1. cubic Ba$_{2}$Ge (Fm-3m): r²SCANh volume 43 Å³ per atom; vs experiment: Ba2Ge (Pnma): volume 38.42 Å³/atom (diffraction)
2. orthorhombic YScInN$_{3}$ (Imm2): HSE06 hybrid DFT lattice constant a 3.313 Å, lattice constant b 4.710 Å, lattice constant c 9.852 Å, density 6.281 g/cm³, mean distance to the nearest neighbour 2.294 Å
3. orthorhombic W$_{2}$MoAl (Ama2): r²SCAN+SOC volume 15 Å³ per atom
4. monoclinic CuNiO$_{2}$ (C2/m), (001) biaxial strain, ε$_{∥}$ = +1%, ε$_{⊥}$ = 0: DFT-LDA density of states within about 0.2 eV of the Fermi level 0.366 states/eV per atom, mean Fermi velocity 2.315 10⁵ m/s, spin polarisation near the Fermi level 50.56 %, largest spin moment on one atom 1.019 μB
5. tetragonal Ga$_{3}$BSb$_{4}$ (P-4m2): r2SCAN meta-GGA (remark: without LO-TO splitting) highest zone-center phonon 500 cm⁻¹
6. cubic BaPt$_{4}$Cd (F-43m), (001) in-plane biaxial strain of -1%: GGA-PBEsol density of states within about 0.2 eV of the Fermi level 0.735 states/eV per atom, energy relative to the unstrained cell 2.381 meV/atom, mean in-plane stress, positive in tension -2.071 GPa
7. trigonal ordered ZnS$_{0.25}$Se$_{0.75}$ (P3m1), at 6 GPa: TPSS theoretical smallest direct gap 1.819 eV
8. rhombohedral ordered In$_{0.2}$Ga$_{0.6}$Al$_{0.2}$N (R3m): HISS volume 12 Å³ per atom
9. BePbN2 (I-42d): DFT-LDA elastic constant C33 211.4 GPa, elastic constant C44 112.2 GPa, Poisson's ratio (Hill average) 0.273, longitudinal speed of sound in a polycrystal 5.489 km/s, transverse speed of sound in a polycrystal 3.066 km/s, elastic Debye temperature 448.3 K
10. tetragonal Pb$_{3}$ZnSe$_{4}$ (P4/mmm): DFT-LDA (remark: doubtful: it includes the strain energy of another functional's geometry) formation energy -0.4 eV per atom
11. tetragonal In$_{2}$SSe$_{2}$ (I4$_{1}$md): r2SCAN meta-GGA mean electronic relative permittivity 4.819, long-wavelength refractive index (mean over directions) 2.195
12. rhombohedral In$_{3}$Al$_{2}$N$_{2}$As$_{3}$ (R3m): OFR2 density of states within about 0.2 eV of the Fermi level 0.139 states/eV per atom
13. orthorhombic BaSrCdAs$_{2}$ (Cmc2$_{1}$): HSE06 hybrid DFT theoretical band gap 1.2 eV
14. orthorhombic BiAlO$_{3}$ (Amm2): r2SCAN meta-GGA volume 11 Å³ per atom
15. tetragonal ZrGa$_{2}$Ge (I4/mmm): PET-OMAD-S (machine-learned potential) formation energy -0.5 eV per atom
16. Cs2RbInF4 (P2/m): HSE06 hybrid DFT formation energy -2.4 eV per atom
17. Cu2In (Cmcm), +1% biaxial strain in the (001) plane: r²SCAN+D3(BJ)-ATM volume 15 Å³ per atom
18. monoclinic NaLuAs$_{2}$O$_{7}$ (C2), fixed NaScAs$_{2}$O$_{7}$ cell: r2SCAN meta-GGA (remark: without LO-TO splitting) highest zone-center phonon 949 cm⁻¹
19. Ba2TiSnO6 (Fm-3m), at 1.5 GPa: GGA-PBEsol lowest optical phonon at the zone centre (negative if imaginary) 122.9 cm⁻¹, mean lattice thermal conductivity at 300 K 7.584 W/(m K), mean lattice thermal conductivity at 300 K with a single isotope of each element 7.656 W/(m K)
20. orthorhombic AgHS (Aem2), (100) in-plane biaxial strain of -1.5%: HSE06+D3 (remark: without LO-TO splitting) highest zone-center phonon 2558 cm⁻¹
21. monoclinic Si$_{6}$GeCSn$_{4}$ (C2): PET-MAD-S 1.6 (machine-learned potential) volume 23 Å³ per atom
22. monoclinic Au$_{2}$HgSnSeTe$_{3}$ (Cm): vdW-DF3-opt2 (remark: doubtful: the cells may differ in a second way, such as a distortion that only some of them made, so their differences needn't come from the stated change) volume 31 Å³ per atom
23. gamma′-trinickel aluminide (Pm-3m), (110) in-plane biaxial strain of +1.2%: SevenNet-l3i5 (machine-learned potential) lowest optical phonon at the zone centre (negative if imaginary) 181.7 cm⁻¹
24. tetragonal Ti$_{4}$Ag$_{3}$Hg (I4/mmm): GGA-PBEsol density of states within about 0.2 eV of the Fermi level 1.191 states/eV per atom, shear modulus (Hill average) 42.95 GPa, Young's modulus (Hill average) 115.9 GPa, elastic constant C11 156.3 GPa, elastic constant C12 114.2 GPa, elastic constant C13 106.0 GPa